SrCa$_{2}$(O$_{2}$)$_{3}$ [C2/c] / r2SCAN+rVV10 / E$_{form}$: -2.18 eV atom⁻¹
La$_{8}$Co$_{3}$Ga$_{5}$O$_{24}$ [R$\bar{3}$], element: O, temperature: 1200, vacancies: 2 / PET-MAD corrected by r2SCAN+U, by classical dynamics (remark: an upper limit) / log₁₀ of the oxygen self-diffusion coefficient (or its upper limit) from molecular dynamics with a DFT-corrected interatomic potential at 1200 K with 2% of O sites vacant: -7.07 cm²/s / logarithm of the oxygen ion conductivity (or its upper limit) at 1200 K with 2% vacancies on the oxygen sublattice: -1.58 log₁₀ of S/cm
ZnTe:Li,S ([Li] = 10^16.3 cm⁻³, [S] = 10^20.7 cm⁻³) grown at 770 °C with anion share 1 / VASP (PBEsol) (remark: in holes, at the solubility limit) / common logarithm of the doping limit per cubic centimetre: 20.22
Ag$_{2}$BiTaO$_{6}$ (11$\bar{2}$0) [R$\bar{3}$] / r2SCAN+rVV10 / ionization energy: 6.28 eV
GaAlO3 [R-3] / r²SCAN / E$_{form}$: -2.69 eV atom⁻¹
SrCd$_{2}$Br$_{6}$ [C2/m] / rev-vdW-DF2 / atomic volume: 31.4 Å^3/atom
PdThTe [P4/nmm] / r2SCAN+rVV10 / magnetic moment per atom: 0.00 Bohr magnetons per atom
Pt2Be [I4/mcm], (110) surface / PBE / surface energy γ: 1.61 J/m^2
LuSiCN [R$\bar{3}$m] / r²SCAN / mass density: 7.79 g cm⁻³ / E$_{coh}$ per atom: 6.19 eV atom⁻¹ / electronic density of states at the Fermi level N(E$_{F}$): 0.14 per eV per atom
CsLi3Pt6 [P-62m] / PBE / E$_{form}$: -0.49 eV atom⁻¹
Nd$_{2}$NiSb$_{2}$ (0 0 1) [P$\bar{4}$m2] / RPBE / hydrogen adsorption energy calculated with the RPBE functional: 0.72 eV / ΔE_CH$_{3}$* (RPBE): 1.42 eV / H adsorption energy minus CH$_{3}$ adsorption energy (RPBE): -0.70 eV
Th$_{2}$Sn (11$\bar{2}$0) [P6$_{3}$/mmc] / PBE / E$_{vac}$ − E$_{F}$: 3.41 eV
C-face 3C-SiC(111) terminated with 2/3 ML NC and 1/3 ML As under +3% strain / our DFT code (LDA) / grafting reaction energy: 0.338 eV per site / IP: 9.74 eV / surface electron affinity: 8.61 eV
Y$_{2}$CuO$_{2}$I$_{3}$ [P2$_{1}$/m] / r2SCAN+rVV10 / atomic volume: 24.8 Å^3/atom
4H-SiC, doped with 10^16.5 cm⁻³ Al, grown at 1200 °C with anion share 0.9 / VASP (PBEsol) (remark: in holes, at the solubility limit) / common logarithm of the doping limit per cubic centimetre: 18.68
Yb$_{3}$Si$_{5}$ [P$\bar{6}$2m] / r2SCAN+rVV10 / E$_{form}$: -0.63 eV atom⁻¹ [experiment: formation enthalpy = -330 kJ/mol, or -0.428 eV/atom (298 K, Knudsen effusion mass spectrometry and weight loss)]
Ru4SiP [Pmc21], (100) surface / learned potential, on a structure that it relaxed and DFT didn't / ΔE$_{ads}$ of N* (MLFF energy, MLFF-optimised geometry): -0.50 eV / ΔE$_{ads}$ of O* (MLFF energy, MLFF-optimised geometry): 0.05 eV / MLIP adsorption energy difference (N minus O) at MLIP-optimized geometries: -0.55 eV
NaAg$_{2}$BiCl$_{6}$ [R$\bar{3}$] / r2SCAN+rVV10 / mass density: 4.26 g cm⁻³ / formation energy with respect to competing phases: 19 meV per atom / E$_{coh}$ per atom: 2.96 eV atom⁻¹
InAs at a strain of +1.3% / PBEsol / energy above the parent binary compounds: 0.0 meV per atom
ThNF [R-3m] / vdW-DF3-opt2 / calculated band gap E$_{g}$: 2.23 eV [experiment: band gap = 3.0 eV (approximate experimental value)]
Sc2Hf [Cmcm] / r²SCAN / magnetic moment per atom: 0.20 Bohr magnetons per atom
monoclinic Pt$_{3}$Si (1 1 0) / PET-MAD, on a structure that it relaxed and DFT didn't / E$_{ads}$(COOH) from MLIP relaxation: -1.38 eV / E$_{ads}$(HCOO) from MLIP relaxation: -1.50 eV / MLFF-predicted E$_{ad}$ of COOH minus that of HCOO on the MLFF-relaxed structure: 0.11 eV
Tl3GaS3 [P21/c] / optB86b-vdW / atomic volume: 26.7 Å^3/atom
CdI2-type vanadium diiodide / r2SCAN+rVV10 / magnetic moment per atom: 0.00 Bohr magnetons per atom